According to mBEEF, VSnPtSe6 (Cm) (spins ferromagnetic) has a density of states within about 0.4 eV of the Fermi energy of 0.433 states/eV per atom, a spin polarisation in the vicinity of the Fermi level of 39.06 % and a max. atomic spin moment ms of 1.804 μ_B.

At the r²SCAN level, MoGeO4 (Pmmm) shows a mass per unit volume of 6.168 g/cm³ and a nearest-neighbor distance averaged over all atoms of 1.911 Å.

At the r2SCAN+D3(BJ) level, C₄H₈Cl₂N₈Zn (P2₁/c, no. 14) (at p = 1.5 GPa) shows an effective mass of electrons of 2.42 m₀.

According to PBEsol, In4AlAs4Sb (Imm2) has a cell parameter a of 4.313 Å, a unit-cell edge length b of 4.315 Å, a c of 30.35 Å, a mass per unit volume of 5.337 g/cm³ and a nearest-neighbor distance averaged over all atoms of 2.613 Å.

According to PBEsol, BaIrAlO₆ (P-31c, no. 163) has an E_form of -1.8 eV atom⁻¹.

According to SOGGA11, Sc4NiIn3 (P4/mmm) (spins ferromagnetic) has a computed electronic band gap of 0.0 eV.

At the HSE06 level, Mg₂AlTaO₆ (R3, no. 146) (in the Mg₂ScTaO₆ lattice) shows a computed smallest direct gap of 6.135 eV.

At the SCC-DFTB+LJ (tight binding) level, C44H34N2S6 (P-1) shows an effective mass of electrons of 0.50 m₀.

According to PBEsol, ordered Cs₀.₅K₂.₅Sb (P3m1, no. 156) has a second-order elastic constant C33 of 25.37 GPa, a second-order elastic constant C44 of 4.50 GPa, a ν_VRH of 0.292, an isotropic aggregate VP of 2.740 km/s, a polycrystalline shear wave velocity of 1.486 km/s and a Debye characteristic temperature from elastic data of 140.1 K.

According to PBEsol, Co₄Al₃Ge (Pmmm, no. 47) (uniaxial strain ε = -2% along [001]) has a cell volume per atom of 11 Å³ per atom.

According to HSE06, pyrite-type ZnO₂ (uniaxial strain ε = +2% along [110]) has a computed electronic band gap of 4.3 eV. When ZnO2 (Pa-3) is measured, the band gap is 4.6 eV (nanostructure, optical absorption).

At the HSE06 level, Ba4Pt (Pm-3m) (+1.5% biaxial strain in the (001) plane) shows a density of states within about 0.2 eV of the Fermi energy of 0.750 states/eV per atom, a total energy per atom referenced to zero strain of 2.182 meV/atom and a mean in-plane normal stress in the tension-positive convention of 0.467 GPa.

According to LDA, BaLaTi₂N₅ (P4/mmm, no. 123) (remark: doubtful: it includes the strain energy of another functional's geometry) has an E_form of -1.4 eV atom⁻¹.

At the r²SCAN level, Ca₂LaAuTe₄ (P2/m, no. 10) shows a cell parameter a of 7.800 Å, a unit-cell edge length b of 4.500 Å, a c of 7.926 Å, a mass per unit volume of 5.947 g/cm³, a nearest-neighbor distance averaged over all atoms of 3.091 Å and a β (conventional cell) of 111.6 degrees.

At the PBEsol level, Hf₃Co₄Ga (P4/mmm, no. 123) shows a net spin moment of 0.2 μ_B/atom.

At the HSE06 level, Ca₂PtRhSi₂ (P2₁/m, no. 11) ((001)-plane biaxial strain: +1.5%) shows a density of states within about 0.4 eV of the Fermi energy of 0.347 states/eV per atom.